Computed values

gallium monosulfide, isolated sheet, +6% in-plane uniaxial strain perpendicular to the shortest lattice vector by PBE → mean nearest-neighbour distance 2.381 Å, z_max − z_min of the atomic positions 4.583 Å, d_min(S–first shell) 2.381 Å, maximum first-shell bond length around sulfur 2.432 Å, in-plane strain perpendicular to the loading direction -1.124 %
MnFeNi2 [P4/mmm, no. 123], (001) plane strained biaxially by -1% by PBEsol → strain component in the direction normal to (001) 0.958 %
CdSnO3 [C2/m] by PBEsol → average electron effective mass 0.12 m₀
HfZr2NbO8 [P-4m2, no. 115] by vdW-DF-C09 → calculated VBM–CBM gap 0.00 eV
ordered Al0.625In0.125Ga0.25P0.25As0.75 [Pm, no. 6] by PET-MAD-S 1.6 (machine-learned potential) → V/N 22.9 Å3/atom
FeSeO3F [P2_1/c, no. 14] by PBE+U → magnetic moment 0.00 μB per atom
Mg3Sn [Pm-3m] by PET-OMat-S (machine-learned potential) → G_Hill 18.51 GPa, Hill-averaged Young's modulus 48.53 GPa, elastic constant C11 64.59 GPa, elastic constant C12 31.84 GPa, elastic constant C44 20.09 GPa, polycrystalline Poisson's ratio ν (Hill average) 0.311
Ba2LaCu3O6 [P4/mmm, no. 123], constrained to the Ba2LaAg3O6 lattice by PBEsol → mean nearest-neighbour distance 2.174 Å, d_avg (Cu site to first-shell neighbours) 1.996 Å
CaZnO2 [P3m1, no. 156], (11-20) plane strained biaxially by -4.5% by rigid-ion Morse (force field) → E_strain 13.84 meV per atom, direction-averaged in-plane stress σip (positive for tension) -2.198 GPa
CaMgTe2Se8 [I-4, no. 82] by PBEsol → calculated VBM–CBM gap 0.00 eV
2H-gallium monophosphide, (0001) plane strained biaxially by -1.5% by TASK → calculated VBM–CBM gap 2.27 eV; vs experiment: GaP (P63mc): band gap 2.19 eV (nanostructure, film, 10 K, photoluminescence excitation)
PbZn3Se2Te2 [Cm, no. 8], (010) plane strained biaxially by -1.2% by PBEsol → V/N 27.3 Å3/atom